Calculated properties

YP3O9 [Cc]
functional: r2SCAN0
average volume per atom: 14.7 Å³ per atom
lab value: YP3O9 (P21/m): volume 14.33 Å³/atom (diffraction)

tetragonal ThVO$_4$ [P4/nmm]
functional: r2SCAN+U
average volume per atom: 13.3 Å³ per atom

rhombohedral Rb$_6$(O$_2$)Br$_4$ [R$\bar{3}$c]
functional: r2SCAN+rVV10
magnetic moment per atom: 0.00 μB/atom

rhombohedral Hf$_3$Pb$_2$C$_2$ [R$\bar{3}$m], without spin polarization
functional: DFT (r2SCAN)
G-modulus: 41 GPa
Young's modulus of elasticity: 106 GPa

fcc PdH
functional: the RPA on formation and cohesion (on PBE's orbitals)
RPA-calculated E$_{form}$: 0.00 eV/atom
RPA cohesive energy: 2.94 eV/atom
lab value: cohesive energy 3.29 eV per atom

tetragonal Ag$_2$MnSnSe$_4$ [I$\bar{4}$2m]
functional: DFT (PBE)
heat of formation: -0.28 eV/atom

monoclinic Tl$_3$CrBr$_3$Cl$_2$ [C2/c]
functional: r2SCAN+U+rVV10
ρ$_{calc}$: 6.22 g cm⁻³
formation energy ΔE$_{cp}$ relative to the most competing phases: 66 meV per atom

tetragonal Mn$_3$FeSe$_5$ [I$\bar{4}$m2]
functional: DFT (r2SCAN)
magnetic moment per atom: 0.00 μB/atom

cubic MnAs$_2$ [Pa$\bar{3}$]
functional: DFT (r2SCAN)
largest site-resolved magnetic moment: 3.34 μB
magnetisation μ$_{0M}$: 0.63 T
absolute DOS spin polarization at E$_F$: 72 %

tetragonal Sc$_2$MgCo$_2$ [P4/mbm]
functional: DFT (PBE)
ρ$_{calc}$: 4.60 g cm⁻³
formation energy ΔE$_{cp}$ relative to the most competing phases: 90 meV per atom
cohesive energy per atom: 4.15 eV/atom
N(E$_F$): 0.51 per eV per atom

cubic CaEuSi$_2$O$_6$ [Fm$\bar{3}$m]
functional: DFT (r2SCAN)
G-modulus: 158 GPa
Young's modulus of elasticity: 380 GPa

Cs2V4O11 [C2]
functional: r2SCAN+rVV10
calculated band gap: 2.27 eV